Simulation summary

Task: estimate the MACE-MPA-0 (machine-learned potential) result for GaBP2 [P-4m2] (on the lattice of GaBAs2).
Answer: bulk modulus K 54 GPa

Task: estimate the DFT (PBEsol) result for trigonal BaHfV₂O₈ [P-3m1].
Answer: electron band mass 1.13 mₑ

Q: What does LDA+SOC give for trigonal NbMo₃Se₇Te [P3m1] (+2% biaxial strain in the (0001) plane) (remark: doubtful: the average over energy may be far from the value at the Fermi level itself, and can even change the other way)?
A: The electronic DOS in a window of about ±0.4 eV centered on the Fermi energy is 0.258 states/eV per atom.

Task: estimate the EAM (force field) result for tetragonal Ti₂FeCo₉ [P4/mmm].
Answer: bulk modulus K 159 GPa

Q: What does PET-MAD-S 1.6+D3(BJ) (machine-learned potential) give for orthorhombic lithium tetraselenophosphate [Pmn2₁] (-2.4% biaxial strain in the (010) plane)?
A: The strain energy is 3.453 meV/atom and the mean biaxial stress (tension positive) is -1.030 GPa.

Task: estimate the SevenNet-0 (machine-learned potential) result for tetragonal cesium lead bromide [I4/mcm].
Answer: E − E(Pnma) 7.81 meV/atom

Task: estimate the SevenNet-l3i5 (machine-learned potential) result for orthorhombic Nb₃CrN₃ [Immm].
Answer: mean atomic volume 11.4 A^3/atom

Q: What does DFT (r2SCAN) give for orthorhombic WCuAl [Imma]?
A: The shear modulus (VRH average) is 137.5 GPa, the aggregate Young's modulus Y (VRH) is 341.2 GPa, the polycrystalline Poisson's ratio ν (Hill average) is 0.241, the longitudinal wave speed c_L in a polycrystal is 5.946 km s⁻¹, the polycrystalline shear wave velocity is 3.475 km s⁻¹ and the θ_D from elastic constants is 483.9 K.

Q: What does SCAN give for cubic Zn₆NSbBi₂ [Fm-3m] (remark: doubtful)?
A: The electronic DOS in a window of about ±0.2 eV centered on the Fermi energy is 0.433 states/eV per atom.

Q: What does hybrid DFT (HSE06) give for CsSn2Br5 [I4/mcm] (-3% uniaxial strain along [110])?
A: The calculated smallest direct gap is 3.350 eV.
In experiments on unstrained CsSn2Br5 (I4/mcm), the optical gap is 3.3 eV (powder, diffuse reflectance).

Q: What does DFT (r2SCAN) give for orthorhombic ordered ZnS₀.₂Te₀.₈ [Imm2]?
A: The mean atomic volume is 26.6 A^3/atom.

Q: What does hybrid DFT (HSE06) give for orthorhombic CoSn₄ [Ccce] (on the lattice of AuSn4)?
A: The electronic DOS in a window of about ±0.2 eV centered on the Fermi energy is 0.465 states/eV per atom.

Task: estimate the HSE06+D3 result for triclinic C₆H₆In₂F₂O₄ [P-1].
Answer: mean atomic volume 11.3 A^3/atom

Task: estimate the AM05 result for monoclinic RePdO₄ [P2₁/c].
Answer: calculated band-gap energy 0.00 eV

Q: What does OFR2 give for BaAu2 [P6/mmm]?
A: The mean atomic volume is 27.4 A^3/atom.
Measurements on BaAu2 (P6/mmm) find a volume of 27.44 Å³/atom (diffraction).

Task: estimate the PBEsol+SOC result for rhombohedral Y₂PdZnO₆ [R-3].
Answer: orientationally averaged effective hole mass (harmonic average) 1.649 mₑ